Simulation summary

A (11-20) slab of Sr2TeBr2 (#164) (9.5 Å film) was studied in TASK, where its E_vac − E_VBM equals 5.21 eV.
ScBiS3 (P21/m) was studied in hybrid DFT (HSE06), where its formation energy per atom equals -1.25 eV per atom.
Al3GaO4 (C2) was studied in r²SCAN0 (remark: doubtful: it includes the strain energy of another functional's geometry), where its excess enthalpy over a mechanical mixture of Immm GaO and Immm AlO equals -31.52 meV atom⁻¹.
AlAgAu4Mg2 (#166) was studied in PET-MAD-S 1.6 (machine-learned potential), where its C44 equals 23.11 GPa, its Voigt-Reuss-Hill Poisson ratio ν_VRH equals 0.390, its isotropic aggregate VP equals 3.337 km/s, its vt (polycrystal) equals 1.417 km/s and its Debye characteristic temperature from elastic data equals 185.0 K.
Within PBE0, SnHgRb2Te4 (#121) is found to have a calculated widest band gap in the vicinity of the Fermi level of 2.116 eV and a calculated energy gap between occupied and unoccupied states of 2.116 eV.
Within DFT (PBEsol), a (10-10) slab of CoFe2 (#164) (10.3 Å film) is found to have a mean nearest-neighbour distance of 2.362 Å, a film thickness (nucleus to nucleus) of 9.037 Å and a shortest interatomic distance d_min of 2.256 Å.
CdCo3N (#221) was studied in DFT (PBEsol), where its cell length a equals 3.784 Å. Experiment gives it a = 3.842 Å (powder XRD).
Within hybrid DFT (HSE06), a (1 1 0) slab of AuMgSb (#216) (13.7 Å film) is found to have a vacuum work function of 3.93 eV.
A neutral missing Te atom (site 3 of 5) in Hg4Cd2STe5 (#156) (36-atom cell) was studied in hybrid DFT (HSE06), where its calculated widest band gap in the vicinity of the Fermi level equals 0.447 eV and its calculated energy gap between occupied and unoccupied states equals 0.447 eV.
A neutral missing Ir atom (next to 6 La and 1 Ni) in NiPtIr2La6 (#146) (30-atom cell, from the pure elements) was studied in optPBE-vdW (remark: doubtful: it includes the strain energy of another functional's geometry), where its formation energy E_f equals 2.02 eV.
A (0 0 1) slab of IrAsTe (#198) (15.4 Å film) was studied in DFT (r2SCAN), where its surface formation energy equals 1.14 J/m2.
A (0 0 1) slab of sanguite (potassium trichloridocuprate(II)) (8.6 Å film) was studied in PBEsol+DMFT (remark: not the ground state), where its maximum long-time d-shell magnetic moment in the paramagnetic phase equals 0.043 μB and its maximum short-time (τ = 0) d-shell moment equals 0.468 μB.
Within HSE06+D3(BJ), a two-dimensional (2D) nanosheet of Bi5SbSe3Te6 (#8) (1 layer) (remark: doubtful: it includes the strain energy of another functional's geometry) is found to have a formation energy per atom of -0.16 eV per atom.
Within HISS, a (1 0 0) slab of SrB2C2 (#140) (10.8 Å film) is found to have a calculated bandgap energy of 2.05 eV.
Within DFT (r2SCAN), a neutral Rh vacancy (site 1 of 2) in HfRh6Ga (P4/mmm) (32-atom cell, from the pure elements) is found to have a formation energy E_f of 1.98 eV.
Within optB88-vdW, Ti substituting for Sc (site 3 of 3) in SnPt4Sc5 (#123) (1 in 20) is found to have a density of states within about 0.4 eV of the Fermi energy of 0.752 states/eV per atom.
Within DFT (PBEsol), La6GeTe5 (#12) is found to have a volume per atom of 32.2 Å3/atom.
Ti4W2VNbC8 (#12) was studied in SOGGA (remark: doubtful: it includes the strain energy of another functional's geometry), where its formation energy per atom equals -0.62 eV per atom.
Within r²SCAN+rVV10, Pb substituting for In in InPd2S3 (#164) (1 in 6) is found to have a ΔE_sub of 0.41 eV.
Al3PdMg3Ge2 (#189) was studied in hybrid DFT (HSE06), where its formation energy per atom equals -0.41 eV per atom.
Within DFT (r2SCAN), a neutral Ir vacancy (site 2 of 3) in Ta3Ir5 (Cmmm) (32-atom cell) is found to have a density of states within about 0.4 eV of the Fermi energy of 0.613 states/eV per atom.
Sb substituting for Ta in Ba2TaRuO6 (Fm-3m) (1 in 4) was studied in DFT (r2SCAN), where its cell length a equals 8.116 Å, its mean dopant–neighbour distance over the 6 closest atoms equals 1.970 Å and its atomic volume change ΔΩ/Ω0 equals 0.313 %.
A (0001) slab of Co2Si3 (about 9 Å thick, with Al for the outermost Si) was studied in DFT (r2SCAN), where its density of states within about 0.2 eV of the Fermi energy equals 0.280 states/eV per atom.
Zn5Te3Se2 (C2) was studied in DFT (PBEsol), where its formation energy per atom equals -0.50 eV per atom.